Cu2HfTe2Se in C2/m, at 300 K by r2SCAN => lattice thermal conductivity 2.5 W m-1 K-1, isotope-pure lattice thermal conductivity (LTC) 2.5 W m-1 K-1, lattice contribution to the thermal conductivity with 100 nm grains 1.5 W m-1 K-1, lattice component of thermal diffusivity 1.5 mm²/s, volumetric specific heat at constant volume 1.67 MJ/(m³ K), heat-capacity-weighted phonon–phonon linewidth in per cent of frequency 2.3
AlMnSm3S7 in P63, calculated at 300 K by r2SCAN => κL along a 1.6 W m-1 K-1, lattice contribution to the b-axis thermal conductivity 1.6 W m-1 K-1, lattice part of the thermal conductivity along c 2.4 W m-1 K-1
Er2SiO4S in Cmce, calculated at 600 K by r2SCAN => lattice thermal conductivity 1.9 W m-1 K-1, isotope-pure lattice thermal conductivity (LTC) 1.9 W m-1 K-1, lattice contribution to the thermal conductivity with 100 nm grains 1.6 W m-1 K-1, lattice component of thermal diffusivity 0.70 mm²/s, volumetric specific heat at constant volume 2.72 MJ/(m³ K), heat-capacity-weighted phonon–phonon linewidth in per cent of frequency 4.8
CuBa2F6 in Cmce, calculated at 300 K by r2SCAN => lattice thermal conductivity 0.95 W m-1 K-1, isotope-pure lattice thermal conductivity (LTC) 0.95 W m-1 K-1, lattice contribution to the thermal conductivity with 100 nm grains 0.89 W m-1 K-1, lattice component of thermal diffusivity 0.39 mm²/s, volumetric specific heat at constant volume 2.46 MJ/(m³ K), heat-capacity-weighted phonon–phonon linewidth in per cent of frequency 7.8
Ti3O5 (trititanium pentaoxide) in C2/m, calculated at 300 K by r2SCAN+U => κL along a 7.4 W m-1 K-1, lattice contribution to the b-axis thermal conductivity 13 W m-1 K-1, lattice part of the thermal conductivity along c 6.5 W m-1 K-1
Ta2SrLi2O7 in Cmcm, calculated at 300 K by r2SCAN => lattice thermal conductivity 4.3 W m-1 K-1, isotope-pure lattice thermal conductivity (LTC) 4.3 W m-1 K-1, lattice contribution to the thermal conductivity with 100 nm grains 3.5 W m-1 K-1, lattice component of thermal diffusivity 1.6 mm²/s, volumetric specific heat at constant volume 2.74 MJ/(m³ K), heat-capacity-weighted phonon–phonon linewidth in per cent of frequency 3.9
Ca2AlGeP in P21/m, at 300 K by r2SCAN => lattice thermal conductivity 2.1 W m-1 K-1, isotope-pure lattice thermal conductivity (LTC) 2.2 W m-1 K-1, lattice contribution to the thermal conductivity with 100 nm grains 1.6 W m-1 K-1, lattice component of thermal diffusivity 1.3 mm²/s, volumetric specific heat at constant volume 1.60 MJ/(m³ K), heat-capacity-weighted phonon–phonon linewidth in per cent of frequency 3.2
AuSr2P in P21/m, calculated at 300 K by r2SCAN+rVV10 => lattice thermal conductivity 2.0 W m-1 K-1, isotope-pure lattice thermal conductivity (LTC) 2.0 W m-1 K-1, lattice contribution to the thermal conductivity with 100 nm grains 1.3 W m-1 K-1, lattice component of thermal diffusivity 1.4 mm²/s, volumetric specific heat at constant volume 1.46 MJ/(m³ K), heat-capacity-weighted phonon–phonon linewidth in per cent of frequency 2.0
CuCeH4 in Ama2, calculated at 300 K by r2SCAN (remark: metallic, and in good metals electrons carry most of the heat; the lattice part leaves out scattering by electrons, so may be too high) => lattice thermal conductivity 11 W m-1 K-1, isotope-pure lattice thermal conductivity (LTC) 11 W m-1 K-1, lattice contribution to the thermal conductivity with 100 nm grains 6.7 W m-1 K-1, lattice component of thermal diffusivity 5.0 mm²/s, volumetric specific heat at constant volume 2.09 MJ/(m³ K), heat-capacity-weighted phonon–phonon linewidth in per cent of frequency 3.1
RhSbS4 in C2/m, at 600 K by r2SCAN+rVV10 => lattice thermal conductivity 12 W m-1 K-1, isotope-pure lattice thermal conductivity (LTC) 12 W m-1 K-1, lattice contribution to the thermal conductivity with 100 nm grains 7.5 W m-1 K-1, lattice component of thermal diffusivity 6.3 mm²/s, volumetric specific heat at constant volume 1.93 MJ/(m³ K), heat-capacity-weighted phonon–phonon linewidth in per cent of frequency 1.4
PtTe2F in C2/m, calculated at 600 K by r2SCAN+rVV10 => lattice thermal conductivity 2.2 W m-1 K-1, isotope-pure lattice thermal conductivity (LTC) 2.2 W m-1 K-1, lattice contribution to the thermal conductivity with 100 nm grains 1.8 W m-1 K-1, lattice component of thermal diffusivity 1.2 mm²/s, volumetric specific heat at constant volume 1.81 MJ/(m³ K), heat-capacity-weighted phonon–phonon linewidth in per cent of frequency 5.1
MnSnO3 (manganese metastannate) in R3c, calculated at 600 K by r2SCAN+U => lattice thermal conductivity 5.2 W m-1 K-1, isotope-pure lattice thermal conductivity (LTC) 5.3 W m-1 K-1, lattice contribution to the thermal conductivity with 100 nm grains 3.6 W m-1 K-1, lattice component of thermal diffusivity 1.6 mm²/s, volumetric specific heat at constant volume 3.28 MJ/(m³ K), heat-capacity-weighted phonon–phonon linewidth in per cent of frequency 4.4
Ba7PdB6O18 in R-3, calculated at 600 K by r2SCAN => κL along a 0.87 W m-1 K-1, lattice contribution to the b-axis thermal conductivity 0.87 W m-1 K-1, lattice part of the thermal conductivity along c 0.97 W m-1 K-1
PbSeO4 in P21/c, at 300 K by r2SCAN => lattice thermal conductivity 0.83 W m-1 K-1, isotope-pure lattice thermal conductivity (LTC) 0.83 W m-1 K-1, lattice contribution to the thermal conductivity with 100 nm grains 0.76 W m-1 K-1, lattice component of thermal diffusivity 0.39 mm²/s, volumetric specific heat at constant volume 2.11 MJ/(m³ K), heat-capacity-weighted phonon–phonon linewidth in per cent of frequency 7.3
luzonite Cu3AsS4, calculated at 300 K by r2SCAN => lattice thermal conductivity 5.2 W m-1 K-1, isotope-pure lattice thermal conductivity (LTC) 5.2 W m-1 K-1, lattice contribution to the thermal conductivity with 100 nm grains 2.8 W m-1 K-1, lattice component of thermal diffusivity 2.5 mm²/s, volumetric specific heat at constant volume 2.09 MJ/(m³ K), heat-capacity-weighted phonon–phonon linewidth in per cent of frequency 3.4; vs expt.: Cu3AsS4 (phase not stated): thermal conductivity 3.02 W/(m K) (300 K)
LaHfTaO6 in P-31c, at 300 K by r2SCAN => lattice thermal conductivity 4.7 W m-1 K-1, isotope-pure lattice thermal conductivity (LTC) 4.7 W m-1 K-1, lattice contribution to the thermal conductivity with 100 nm grains 3.5 W m-1 K-1, lattice component of thermal diffusivity 2.1 mm²/s, volumetric specific heat at constant volume 2.25 MJ/(m³ K), heat-capacity-weighted phonon–phonon linewidth in per cent of frequency 2.3
Mn4Ca5O9 in Cm, calculated at 300 K by r2SCAN+U => κL along a 3.4 W m-1 K-1, lattice contribution to the b-axis thermal conductivity 4.0 W m-1 K-1, lattice part of the thermal conductivity along c 2.9 W m-1 K-1
CuPSe in Pnma, at 300 K by r2SCAN (remark: metallic, and in good metals electrons carry most of the heat; the lattice part leaves out scattering by electrons, so may be too high) => κL along a 6.8 W m-1 K-1, lattice contribution to the b-axis thermal conductivity 7.0 W m-1 K-1, lattice part of the thermal conductivity along c 6.7 W m-1 K-1
Sc3C4 in P4/mnc, calculated at 600 K by r2SCAN (remark: metallic, and in good metals electrons carry most of the heat; the lattice part leaves out scattering by electrons, so may be too high) => lattice thermal conductivity 3.9 W m-1 K-1, isotope-pure lattice thermal conductivity (LTC) 3.9 W m-1 K-1, lattice contribution to the thermal conductivity with 100 nm grains 3.1 W m-1 K-1, lattice component of thermal diffusivity 1.3 mm²/s, volumetric specific heat at constant volume 3.05 MJ/(m³ K), heat-capacity-weighted phonon–phonon linewidth in per cent of frequency 2.8
MnSb2O4 in P42/mbc, calculated at 300 K by r2SCAN+U => κL along a 2.4 W m-1 K-1, lattice contribution to the b-axis thermal conductivity 2.4 W m-1 K-1, lattice part of the thermal conductivity along c 3.6 W m-1 K-1
Nb3Tl2Br9 in C2/m, calculated at 300 K by r2SCAN+rVV10 => κL along a 0.46 W m-1 K-1, lattice contribution to the b-axis thermal conductivity 0.33 W m-1 K-1, lattice part of the thermal conductivity along c 0.40 W m-1 K-1
Al2Fe3Si3 in P-1, calculated at 300 K by r2SCAN => κL along a 11 W m-1 K-1, lattice contribution to the b-axis thermal conductivity 12 W m-1 K-1, lattice part of the thermal conductivity along c 11 W m-1 K-1
Bi2Mg2Eu in P-3m1, calculated at 300 K by r2SCAN+rVV10 => lattice thermal conductivity 6.2 W m-1 K-1, isotope-pure lattice thermal conductivity (LTC) 6.3 W m-1 K-1, lattice contribution to the thermal conductivity with 100 nm grains 4.2 W m-1 K-1, lattice component of thermal diffusivity 4.8 mm²/s, volumetric specific heat at constant volume 1.29 MJ/(m³ K), heat-capacity-weighted phonon–phonon linewidth in per cent of frequency 0.73; vs expt.: thermal conductivity 3.9 W/(m K) (polycrystal, 305 K, less the electrons' part)
IrSbP in P21/c, at 600 K by r2SCAN => κL along a 15 W m-1 K-1, lattice contribution to the b-axis thermal conductivity 16 W m-1 K-1, lattice part of the thermal conductivity along c 17 W m-1 K-1